| Crystal | Space group | Case | experiment | Functional | Remark | Result |
|---|---|---|---|---|---|---|
| cubic magnesium plumbide (Mg₂Pb) | No. 225 | +3% uniaxial strain parallel to [001] | unstrained Mg2Pb (Fm-3m): volume 26.38 Å³/atom (293 K, diffraction) | r2SCAN | - | cell volume per atom 27 Å³ per atom |
| hexagonal Pb₂Mo | No. 181 | -1.5% uniaxial strain parallel to [1-100] | - | EAM (force field) | - | total energy per atom referenced to zero strain 1.575 meV atom⁻¹; uniaxial normal stress (compression negative) -1.346 GPa |
| Bi₅SbTe₉ | - | two-dimensional structure, in-plane strain: +1%, biaxial | - | PBEsol+D3(BJ) | - | calculated VBM–CBM gap 0.8 eV |
| tetragonal Cd₇Si | No. 123 | - | - | PBE | - | D(E) averaged from about 0.2 eV below to about 0.2 eV above EF 0.350 states/eV per atom |
| CoPd4Ga2 | Pnma | - | - | PBE | - | formation energy -0.4 eV/atom |
| tetragonal MoVN₂ | No. 123 | - | - | LDA | - | D(E) averaged from about 0.2 eV below to about 0.2 eV above EF 0.805 states/eV per atom; largest local magnetic moment (spin contribution) 0.000 μ_B |
| trigonal gadolinium(III) oxide (Gd₂O₃) | No. 164 | lattice fixed to that of La₂O₃ | - | PBEsol | - | net magnetization 2.8 μB/atom |
| In3GaSe3S | - | sheet, +1.2% biaxial strain in its plane | - | LDA | - | mean NN distance 2.508 Å; thickness t measured between outermost atomic centres 5.146 Å; longest S–X distance (X = first-shell neighbor) 2.535 Å |
| hexagonal MnNbSi | No. 189 | - | volume 14.07 Å³/atom (diffraction) | PBEsol | - | cell volume per atom 13 Å³ per atom |
| Pb₂SSe | - | two-dimensional structure | - | PBE0@PBE | doubtful | electron affinity χ 2.6 eV |
| Ti2N2O | Cmc21 | +2% uniaxial strain along [100], other dimensions held | - | HSE03 | - | calculated minimum direct energy gap 3.007 eV |
| tetragonal SnCuO₂ | No. 99 | - | - | LDA (VWN) | doubtful | D(E) averaged from about 0.2 eV below to about 0.2 eV above EF 0.387 states/eV per atom |